DFT results

compound, space group, system, functional, volume [A^3/atom], observed
Ag24SbP7Se32, Cm, -, r2SCANh, 24.9, -
ZnAl4As4Se, R3m, -, r2SCAN+rVV10, 22.7, -
Ca5Ag3, I4/mcm, -, r²SCAN, 29.6, volume = 30.32 Å³/atom (diffraction)
MgMn6Sn6, P6/mmm, -, r²SCAN, 19.1, -
Sr2AgAl7, P4mm, -, r²SCAN, 21.9, -
Ca3ZnMnO6, R-3c, -, r²SCAN, 11.5, -
K2Ti4O9, C2/m, -, r²SCAN, 13.3, -
Ti6Co5Cu, Immm, -, r²SCAN, 13.5, -
AgCuIn2S4, I-4, -, r2SCAN+rVV10, 22.5, -
K2Pt2Sn, Immm, -, r2SCAN+rVV10, 26.1, -
zinc orthostannate, P4122, -, r2SCAN+rVV10, 11.5, -
Sb3Te2, C2/m, -, r2SCAN+D4, 32.7, -
TiCu3Al2, P-3m1, -, r²SCAN, 13.4, -
MnBe3, P4/mmm, -, r²SCAN, 8.7, -
Zn3MoN4, Pmm2, -, HSE06, 12.6, "Zn3MoN4 (Pmn21): volume = 12.33 Å³/atom (295 K, diffraction)"
CoTi7(CO3)16, P-1, -, HSEsol, 11.8, -
Nd2SnTe, I41/amd, -, r²SCAN, 32.8, -
UTiC2, R-3m, non-spin-polarized, r²SCAN, 12.4, -
CuHg2BSe4, I-4, -, r²SCAN, 22.4, -
ZnInAsTe, R3m, -, r2SCAN+rVV10, 28.2, -
BaPtSb, P-6m2, -, r²SCAN, 29.9, -
RbInMo6Se6, P-6, -, r²SCAN, 23.7, -
InV2O5, Cmcm, -, r2SCAN+U, 12.1, -
MgNiSiO4, Pnma, -, r2SCAN+U, 10.3, -
Ba3Ga3N5, C2/c, -, r²SCAN, 17.4, "volume = 17.38 Å³/atom (293 K, diffraction)"
Cu2Mg28GaAlO32, Cmmm, -, r2SCANh, 9.2, -
LaIn8Ga16Al7O48, C2, -, r2SCANh, 11.2, -
Ba24ZrSn7O40, I-4m2, -, HSE06, 18.5, -
Zn2GaPN4, I-4, -, HSE06, 10.6, -
Hf2GaC, P63/mmc, -, PBEsol, 15.9, -
CaHf(BO3)2, R-3, -, r²SCAN, 11.2, -
Hf2TaC2, C2/c, -, PBEsol, 14.0, -